Simulation summary

MACE-MPA-0 (machine-learned potential) gives SnZn3Zr4O12 in Im-3, No. 204 a volume of 12.6 Å3/atom.
GFN1-xTB (tight binding) gives ordered GaP0.6As0.4 in I-4m2, No. 119 a volume of 23.0 Å3/atom.
PET-MAD-S 1.6 (machine-learned potential) predicts that A15 Nb3Au has a volume of 17.8 Å3/atom. Experimentally, Nb3Au (Pm-3n) has a volume of 17.66 Å³/atom (diffraction).
rigid-ion Morse (force field) gives ordered Mg0.5Zn0.5O in Ima2, No. 46 a volume of 11.9 Å3/atom.
GGA-PBEsol predicts that Cu6SeS5 in Cm, No. 8 ((010) plane strained biaxially by -1.6%) has a volume of 16.3 Å3/atom.
GGA-PBEsol predicts that TaSbO5 in I4mm, No. 107 (at 7.5 gigapascals) has a volume of 17.5 Å3/atom.
PW91 predicts that PdSe2 in Pa-3, No. 205 has a volume of 20.8 Å3/atom. Measurements on PdSe2 (Pbca) find a volume of 21.20 Å³/atom (diffraction).
MACE-MPA-0 (machine-learned potential) gives NbTiO4 in P4/mmm (-0.8% uniaxial strain along [001]) a volume of 10.1 Å3/atom.
r²SCAN predicts that PtCuAsS2 in Cmc2_1, No. 36 (-1.2% strain applied along the [010] axis) has a volume of 17.4 Å3/atom. Measurements on unstrained PtCuAsS2 (Cmc21) find a volume of 17.45 Å³/atom (diffraction).
PBE+D3(BJ) predicts that SnWS3Se in P3m1, No. 156 ((0001) plane strained biaxially by -1%) has a volume of 19.8 Å3/atom.
PET-OMat-S (machine-learned potential) gives La3AlB in Pm-3m a volume of 29.5 Å3/atom.
PBE+U predicts that CsMn3As5O19 in Cm, No. 8 has a volume of 15.7 Å3/atom.
GGA-PBE predicts that 8H-SiC (-1.6% strain applied along the [1-100] axis) has a volume of 10.4 Å3/atom. In experiments on unstrained SiC (8-layer polytype, P63mc), the volume is 10.34 Å³/atom (diffraction).
GGA-PBE predicts that LaPbAlNbO6 in F-43m has a volume of 12.3 Å3/atom.
GGA-PBEsol predicts that CsAg3O2 in P-3m1, No. 164 has a volume of 24.8 Å3/atom.
PET-OMat-S (machine-learned potential) predicts that Pb2Zr2N3F3 in Pmmm, No. 47 (at 5 gigapascals) has a volume of 14.8 Å3/atom.
GFN1-xTB (tight binding) gives GaAlP2 in Pm (Pm order with 56% unlike pairs) a volume of 21.9 Å3/atom.
PET-OMat-S (machine-learned potential) gives ordered Nb3Ga0.5Al0.5 in Pm-3, No. 200 a volume of 17.6 Å3/atom.
GFN1-xTB (tight binding) gives Ge3C in P3m1, No. 156 (at 8 gigapascals) a volume of 17.1 Å3/atom.
PBE+D3(BJ) predicts that KCuH3 in I4/mcm, No. 140 (+2.4% strain applied along the [110] axis) has a volume of 11.2 Å3/atom.
vdW-DF predicts that Cd3S2Te in P3m1 has a volume of 31.3 Å3/atom.
GGA-PBEsol gives tetragonal GeO2 (-1.2% strain applied along the [001] axis) a volume of 9.4 Å3/atom. Experiment gives unstrained GeO2 (P42/mnm) a volume of 9.26 Å³/atom (diffraction).
revPBE predicts that CdNi3O4 in Pm-3m has a volume of 10.8 Å3/atom.
rigid-ion Morse (force field) gives Ba3ZrTi2O9 in P4/mmm, No. 123 ((001) plane strained biaxially by -1%) a volume of 13.4 Å3/atom.
GFN1-xTB (tight binding) gives ordered Si0.5Ge0.5 in Pmm2, No. 25 ((001) plane strained biaxially by +1.6%) a volume of 23.5 Å3/atom.
PET-OMat-S (machine-learned potential) predicts that InAuSb2 in P3m1, No. 156 has a volume of 33.1 Å3/atom.
GGA-PBE predicts that hcp W has a volume of 16.5 Å3/atom. When W (Im-3m) is measured, the volume is 15.85 Å³/atom (diffraction).
SevenNet-0 (machine-learned potential) gives paraelectric LiNbO3 a volume of 11.2 Å3/atom. Experimentally, it has a volume of 10.29 Å³/atom (diffraction).
PET-OMat-S (machine-learned potential) gives La2FeAlO6 in P4/mmm, No. 123 (at 5 gigapascals) a volume of 11.0 Å3/atom.
PET-OMAD-S (machine-learned potential) predicts that ordered Zr0.5Ti0.5O2 in Cmmm, No. 65 (+1.5% strain applied along the [010] axis) has a volume of 11.6 Å3/atom.
MACE-MPA-0 (machine-learned potential) gives TaW2Co2 in I4/mmm, No. 139 a volume of 14.2 Å3/atom.
GGA-PBEsol predicts that Y2ScInN4 in P2/m, No. 10 has a volume of 13.1 Å3/atom.